| Formula | Symmetry | Case | experiment | Theory | Theoretical bandgap energy [eV] |
|---|---|---|---|---|---|
| tetragonal TiSnO3 | - | - | TiSnO3 (R-3): band gap 1.82 eV (powder, diffuse reflectance) | HSE06 | 2.13 |
| hexagonal CaIn2P2 | P63/mmc | - | - | G0W0 with spin-orbit coupling | 1.31 |
| Hf4WO11 | C2 | - | - | HSE06 | 4.83 |
| cubic Ni2ZnIn | Fm-3m | - | - | PBEsol | 0.00 |
| hexagonal KSiAs | P63mc | - | - | HSE06 | 1.25 |
| orthorhombic LiGe3N4 | Aea2 | - | - | r2SCAN+rVV10 | 3.12 |
| trigonal ZnBe2N2 | P-3m1 | non-spin-polarized | - | HSE06 | 4.67 |
| cubic Cu12Si5O16 | I23 | - | - | HSE06 | 3.15 |
| orthorhombic bismuthyl iodate (BiO(IO3)) | Pca21 | - | optical gap 3.17 eV (powder, indirect, hydrothermal 72 h, 52 nm crystallites, diffuse reflectance Tauc plot) | HSE06 | 3.54 |
| trigonal ThCu2P2 | P-3m1 | - | - | HSE06 | 0.35 |
| monoclinic (NO)2(B2F7)(BF4) | C2 | - | - | HSE06 | 5.09 |
| double perovskite bismuth iron chromium oxide | - | - | Bi2FeCrO6 (phase not stated): band gap 1.5 eV (solar cell absorber, gap depends on Fe/Cr ordering) | HSE06 | 2.65 |
| rhombohedral Mg2SeS | R-3m | - | - | TASK | 4.48 |
| monoclinic V4O9 | C2/c | - | - | r2SCAN+U | 0.80 |
| tetragonal LiBe2GaSe4 | I-42m | - | - | DD-RSH-CAM with spin-orbit coupling | 3.89 |
| rhombohedral BiAsSe2S | R3m | - | - | HSE06 | 0.57 |